AlRhRu (No. 63) / DFT-PBEsol / density of states within about 0.2 eV of the Fermi level: 1.047 states/eV per atom
AgAuTe4 (No. 13) / DFT-PBEsol / volume: 26.9 Å³ per atom; vs experiment: volume 27.76 Å³/atom (diffraction)
HfTaB4 (P6/mmm) / DFT-PBEsol (remark: without LO-TO splitting) / highest zone-center phonon: 807 cm⁻¹
iridarsenite (iridium diarsenide) (No. 14) / DFT (r2SCAN) / mean distance from the Ir site to its 6 nearest neighbours: 2.475 Å
SnMgSeO6 (No. 149) / hybrid DFT (HSE06) / calculated smallest direct gap: 3.808 eV
Ti2VSiC4 (No. 156) / hybrid DFT (HSE06) / calculated band gap: 0.00 eV
ordered CaHf0.5Zr0.5Sb0.5P1.5 (No. 6) / LAK / density of states within about 0.4 eV of the Fermi level: 0.146 states/eV per atom
CuRb5O2Te (No. 123) / hybrid DFT (HSE06) / density: 3.622 g/cm³ / mean distance to the nearest neighbour: 2.603 Å / lattice constant a: 5.670 Å / lattice constant c: 9.275 Å / mean distance from the Cu site to its 2 nearest neighbours: 1.794 Å
ordered In0.5Ga0.5BN2 (No. 121), at 3 GPa / PET-OMAD-S (machine-learned potential) / mean lattice thermal conductivity at 300 K: 40.57 W/(m K) / lattice thermal conductivity across the c axis at 300 K: 40.42 W/(m K) / lattice thermal conductivity along the c axis at 300 K: 40.87 W/(m K) / mean lattice thermal conductivity at 300 K with a single isotope of each element: 41.37 W/(m K)
Zr3Se3S2Te (No. 1) / rVV10 / lowest optical phonon at the zone centre (negative if imaginary): 59.76 cm⁻¹
GaPdNb (No. 107) / SevenNet-l3i5 (machine-learned potential) / shear modulus (Hill average): 21.65 GPa / Young's modulus (Hill average): 61.77 GPa / elastic constant C11: 143.4 GPa / elastic constant C12: 137.6 GPa / elastic constant C13: 129.1 GPa / elastic constant C33: 205.7 GPa
ordered KBaAs0.25P0.75 (No. 215) / DFT (r2SCAN) / highest zone-centre vibration of the computed cell: 201.3 cm⁻¹ / energy of mixing from KBaP and KBaAs in the F-43m structure: 1.078 meV/atom
Fe2LaGe2 (No. 139) / HSE12 / lowest optical phonon at the zone centre (negative if imaginary): 102.8 cm⁻¹
wurtzite magnesium telluride (No. 186) / BLYP / calculated band gap: 2.58 eV; vs experiment: band gap 3.49 eV (β, wurtzite, direct)
Na3Br2Cl (No. 63) / DFT (r2SCAN) (remark: without LO-TO splitting) / highest zone-center phonon: 230 cm⁻¹
TiK2TeO6 (No. 225) / DD-r2SCANH / calculated band gap: 3.49 eV